First-principles data

Crystal  Symmetry  System  Method  Result  lab value
WS₂  P6₃/mmc  -  PBE+D3(BJ)  lowest optical phonon at the zone centre (negative if imaginary) 29.63 cm⁻¹  -
Ti₂Ni₂GeSi  P2₁/m  (010) plane strained biaxially by +0.5%  PET-OMat-S (machine-learned potential)  energy relative to the unstrained cell 0.432 meV/atom; mean in-plane stress, positive in tension 1.034 GPa  -
Ba₃RhSbO₇  I4mm  -  MACE-MPA-0 (machine-learned potential)  elastic constant C44 41.87 GPa  -
W₃MoS₃Se₅  Cm  (100) plane strained biaxially by +1.6%  GFN1-xTB (tight binding)  volume 18.8 Å³ per atom  -
InGa3N4  Pm  +1% uniaxial strain along [010]  GFN1-xTB (tight binding)  energy relative to the unstrained cell 0.557 meV/atom; uniaxial stress, positive in tension 1.256 GPa  -
Ag₂PbO₂  C2/c  (001) biaxial strain, ε∥ = -4.5%, ε⊥ = 0  CHGNet 0.3.0 (machine-learned potential)  energy relative to the unstrained cell 20.13 meV/atom; mean in-plane stress, positive in tension -4.372 GPa  -
Ta₂NbSi₆  C222  -  DFT-PBEsol  density of states within about 0.2 eV of the Fermi level 0.374 states/eV per atom  -
NaSbSeTe  -  two-dimensional structure, uniaxial strain of +1.2% parallel to the shortest primitive vector  rev-vdW-DF2  energy relative to the unstrained cell 0.625 meV/atom; uniaxial stress, positive in tension 0.803 N/m  -
wurtzite InP  P6₃mc  (0001) plane strained biaxially by +1%  HSE03  calculated band gap 1.35 eV  InP (P63mc): band gap = 1.42 eV (nanostructure, 300 K, photoluminescence)
Sc₂Ga₂SbN₅  I4̄m2  -  DFT-PBEsol  volume 13.8 Å³ per atom  -
NaCl-type InTe  -  -  DFT (r2SCAN)  volume 30.2 Å³ per atom  volume = 29.22 Å³/atom (diffraction)
Ta₂Ru₃Al₃  Pmmm  -  PBE+rVV10L  volume 15.1 Å³ per atom  -